* aluminum antimonate (P21/c, #14): PBE0 cell volume per atom 10.2 Å3/atom
* CdPd2Sc (Fm-3m, #225): DFT-r2SCAN cell volume per atom 17.2 Å3/atom
* NaAlTe2 (Fdd2): r2SCAN+rVV10 cell volume per atom 31.5 Å3/atom
* GeScTe3 (P-31m, #162): r2SCAN+rVV10 cell volume per atom 31.1 Å3/atom
* Ba9H2F16 (I4/mmm): r2SCAN+rVV10 cell volume per atom 19.6 Å3/atom
* Au4Co10Hg4Nb11Sn11 (Amm2, #38): r2SCAN+rVV10 cell volume per atom 17.9 Å3/atom
* BiK2O6Pa (Pm-3m, #221): DFT-r2SCAN cell volume per atom 15.6 Å3/atom
* ordered Sn0.5Si0.5O2 (I41md, #109): DFT-r2SCAN cell volume per atom 9.9 Å3/atom
* HSc8Te12 (Amm2, #38), non-spin-polarized: r2SCAN+rVV10 cell volume per atom 28.4 Å3/atom
* Ni6Si2Tm3 (Im-3m, #229): DFT-r2SCAN cell volume per atom 14.6 Å3/atom
* CdSiTe3 (C2/m, #12): r2SCAN+rVV10 cell volume per atom 34.6 Å3/atom
* In3Sn2Te6 (R-3m, #166): r2SCAN+rVV10 cell volume per atom 31.2 Å3/atom
* Ga31SbAs8P24 (R3m): r2SCANh cell volume per atom 20.9 Å3/atom
* calcium strontium orthosilicate (Pnma, #62): DFT-r2SCAN cell volume per atom 14.9 Å3/atom; vs experimental value: SrCaSiO4 (Pna21): volume = 13.21 Å³/atom (diffraction)
* IrZnZr (Cmcm, #63): DFT-r2SCAN cell volume per atom 17.0 Å3/atom
* Hg4PdPt3 (P4/mmm, #123): DFT-PBEsol cell volume per atom 17.1 Å3/atom
* Ba2S3Zn (Pnma, #62): DFT-r2SCAN cell volume per atom 26.9 Å3/atom; vs experimental value: volume = 26.74 Å³/atom (diffraction)
* CaGe2Rh3 (Imma, #74): DFT-r2SCAN cell volume per atom 16.9 Å3/atom
* Sc7AlO12 (R-3): DFT-HSE06 cell volume per atom 11.4 Å3/atom
* Lu2TiO5 (Cmcm): r2SCAN+rVV10 cell volume per atom 13.9 Å3/atom
* AlGaNi2Si (P3m1, #156): DFT-r2SCAN cell volume per atom 12.9 Å3/atom
* As3FrTh2 (P63/mmc, #194): r2SCAN+rVV10 cell volume per atom 33.1 Å3/atom
* BiGaGe2 (I-42d, #122): r2SCAN+rVV10 cell volume per atom 27.1 Å3/atom
* Mg2SiO4 (Cmc21): DFT-r2SCAN cell volume per atom 8.7 Å3/atom; vs experimental value: Mg2SiO4 (Pnma): volume = 10.37 Å³/atom (295 K, diffraction)
* Co3La4Si3 (Amm2, #38): DFT-r2SCAN cell volume per atom 22.3 Å3/atom
* SrCoSi (P4/nmm): DFT-PBEsol cell volume per atom 21.9 Å3/atom
* Ca2LaN2 (R-3m, #166): r2SCAN+rVV10 cell volume per atom 22.0 Å3/atom
* Ac6WO12 (R-3): DFT-r2SCAN cell volume per atom 17.6 Å3/atom
* As6GdS35Sb17Te (P1, #1): r2SCAN+rVV10 cell volume per atom 24.4 Å3/atom
* O14Sc7Y3 (P1, #1): DFT-r2SCAN cell volume per atom 11.6 Å3/atom
* Au2Nb3PdPt6 (Cm, #8): DFT-r2SCAN cell volume per atom 16.0 Å3/atom
* B9C19K3N4 (P-6m2, #187): DFT-r2SCAN cell volume per atom 13.9 Å3/atom